PBEsol run on MnTaB4 (#160), +2% equibiaxial strain in (0001) finished: volume = 8.9 Å³ per atom
HSE06@PBE run on greenockite (cadmium sulfide), under 2 GPa finished: calculated band gap = 2.09 eV; vs measured: CdS (wurtzite, P63mc) at ambient pressure: band gap = 2.42 eV (at Γ)
vdW-DF run on Ir3RhO8 (#65) finished: elastic Debye temperature = 465.4 K
MACE-MPA-0 (machine-learned potential) run on Ti2Na2Sb2O (#139), -1.2% equibiaxial strain in (001) finished: volume = 20.2 Å³ per atom; vs measured: unstrained Ti2Na2Sb2O (I4/mmm): volume = 20.40 Å³/atom (diffraction)
PBE run on ordered InCl0.5Br0.5, two-dimensional (2D) nanosheet, biaxially strained in plane by +2% (remark: doubtful) finished: ionization energy = 5.04 eV
MACE-MPA-0 (machine-learned potential) run on palladium dioxide (#141) finished: elastic Debye temperature = 387.1 K
PBE run on ZrGa2-type Al2Ti, under uniaxial strain of +1.2% in the [100] direction (remark: without LO-TO splitting) finished: highest zone-center phonon = 347 cm⁻¹
PBEsol0 run on tetragonal barium titanate finished: calculated band gap = 3.91 eV; vs measured: band gap = 3.3 eV (perovskite, approximate)
LDA run on Sn5CdS6 (#6), +0.75% equibiaxial strain in (010) finished: hole mass (harmonic mean over directions) = 0.358 m_e
PBEsol run on ZrTiNbN3 (P3m1) finished: lattice constant a = 3.096 Å, lattice constant c = 7.582 Å, density = 7.228 g/cm³, mean distance to the nearest neighbour = 2.170 Å
GLLB-SC run on ScInO3 (#12) finished: calculated smallest direct gap = 5.524 eV
PET-OMAD-S (machine-learned potential) run on Ti4NbN5 (#166) finished: lowest optical phonon at the zone centre (negative if imaginary) = 121.3 cm⁻¹
PBE run on Au2MnLa (#123), +1% equibiaxial strain in (001) finished: magnetic moment = 1.03 μB per atom
PBE run on monoclinic Ga2S3 (Cc), +6.75% shear strain between [100] and [010] finished: mean distance to the nearest neighbour = 2.287 Å, shortest distance from S to its first shell of neighbours = 2.238 Å, longest distance from S to its first shell of neighbours = 2.386 Å
PET-OMat-S (machine-learned potential) run on Fe3Co3Mg2C2 (P4mm) finished: volume = 10.9 Å³ per atom
PBEsol run on Ge2SbScSe5, sheet, +2% biaxial strain in its plane finished: calculated smallest direct gap = 0.658 eV
GLLB-SC run on ordered SnS0.5Se1.5 (#164) finished: hole mass (harmonic mean over directions) = 0.600 m_e
GLLB-SC run on Ge3SSeTe (#156) finished: electron effective mass = 0.19 electron masses
AM05 run on BiRuO3 (R3m) (remark: doubtful: it includes the strain energy of another functional's geometry) finished: formation energy = -0.83 eV per atom
PET-MAD-S 1.6 (machine-learned potential) run on ordered W0.5Mo0.5N (#187), -1% equibiaxial strain in (0001) finished: volume = 10.0 Å³ per atom
PBEsol+D3(BJ) run on ordered InP0.5As0.5 (#156) finished: bulk modulus = 66 GPa
PBEsol run on Sn2NiCo (#25), under uniaxial strain of +2.4% in the [100] direction finished: density of states within about 0.2 eV of the Fermi level = 0.656 states/eV per atom, mean Fermi velocity = 2.739 10⁵ m/s, spin polarisation near the Fermi level = -53.50 %, largest spin moment on one atom = 0.413 μB
PBEsol run on CdZn3Se3Te (Cm), -2.4% uniaxial strain along [010] finished: calculated band gap = 0.16 eV
vdW-DF-cx run on delta2-molybdenum mononitride, +2.25% equibiaxial strain in (10-10) finished: density of states within about 0.2 eV of the Fermi level = 0.526 states/eV per atom, mean Fermi velocity = 6.392 10⁵ m/s